{"compound": "InGaAl₂Se₆", "space_group": "R3, rhombohedral", "method": "PW91", "remark": "doubtful: the gap is so narrow that the bands may be crossed or inverted", "computed minimum vertical band gap [eV]": 0.287}
{"compound": "MgSr₂TeO₆", "space_group": "P4/mmm, tetragonal", "system": "P4/mmm order with 33% unlike pairs", "method": "PET-OMAD-S (machine-learned potential)", "energy relative to the Fm-3m ordering [meV/atom]": 207.7}
{"compound": "Ga2PAs", "space_group": "Cm", "method": "RPBE+D3", "computed E_gap [eV]": 0.91, "experiment": "Ga2PAs (alloy, F-43m): band gap 2.0 eV (300 K)"}
{"compound": "Cu₂Cd₂N", "space_group": "P4/mmm, tetragonal", "system": "at 6 GPa", "method": "PBEsol", "mean density of states in a window of roughly ±0.2 eV centred on EF [states/eV per atom]": 0.352}
{"compound": "In5P2As3", "space_group": "Imm2", "system": "+0.75% biaxial strain in the (010) plane", "method": "LDA", "E_strained − E_unstrained [meV/atom]": 1.138, "average of the two in-plane principal stresses (tension taken as positive) [GPa]": 0.884}
{"compound": "2H-AuAlO₂", "system": "+1% biaxial strain in the (0001) plane", "method": "PBEsol", "a-axis lattice constant [Å]": 2.935, "calculated density [g/cc]": 9.317, "average nearest-neighbor distance [Å]": 1.983, "shortest Al–neighbor distance in the first coordination shell [Å]": 1.938, "first-shell Al bond distance (max.) [Å]": 1.938, "(0001) out-of-plane strain [%]": -0.419}
{"compound": "ordered GaAs₀.₅Sb₀.₅", "space_group": "P3m1, trigonal", "method": "PBE", "formation enthalpy [eV atom⁻¹]": -0.21}
{"compound": "Pt₄S₄Te₃Se", "system": "ultrathin sheet", "method": "r2SCAN+rVV10", "remark": "doubtful", "conduction band minimum below the vacuum level [eV]": 3.91}
{"compound": "indium gallium zinc oxide", "space_group": "Imma, orthorhombic", "method": "PBE", "formation enthalpy [eV atom⁻¹]": -1.61}
{"compound": "CoZnO₂", "space_group": "P3m1, trigonal", "system": "P3m1 order with 17% unlike pairs", "method": "PBEsol", "remark": "doubtful", "formation enthalpy [eV atom⁻¹]": -1.01}
{"compound": "Hf₂TaNbC₄", "space_group": "C2/m, monoclinic", "system": "+1.12% shear strain between [010] and [100]", "method": "r²SCAN", "mean density of states in a window of roughly ±0.4 eV centred on EF [states/eV per atom]": 0.277, "E_strained − E_unstrained [meV/atom]": 1.015, "shear stress component [GPa]": 2.489}
{"compound": "ZnSiSb₂", "space_group": "P4/mmm, tetragonal", "method": "PBEsol", "computed E_gap [eV]": 0.00}
{"compound": "ZrSn₂S₆", "system": "ultrathin sheet", "method": "optB86b-vdW", "computed minimum vertical band gap [eV]": 1.384}
{"compound": "ScBiAl₂O₆", "space_group": "P4/mmm, tetragonal", "method": "PBEsol", "cell volume per atom [Å³/atom]": 10.0}
{"compound": "MnCoNiPb", "space_group": "F-43m, cubic", "method": "PBE", "mean density of states in a window of roughly ±0.2 eV centred on EF [states/eV per atom]": 0.824, "average Fermi velocity [10⁵ m/s]": 3.178, "spin polarization near the Fermi level [%]": -42.32, "highest spin magnetic moment among all atomic sites [μ_B]": 3.462}
{"compound": "Mg₄Sb₂Se", "space_group": "P4/mmm, tetragonal", "method": "PET-OMat-S (machine-learned potential)", "single-crystal elastic constant C11 [GPa]": 79.19, "single-crystal elastic constant C12 [GPa]": 14.52, "single-crystal elastic constant C13 [GPa]": 16.75, "single-crystal elastic constant C33 [GPa]": 101.8, "single-crystal elastic constant C44 [GPa]": 21.50}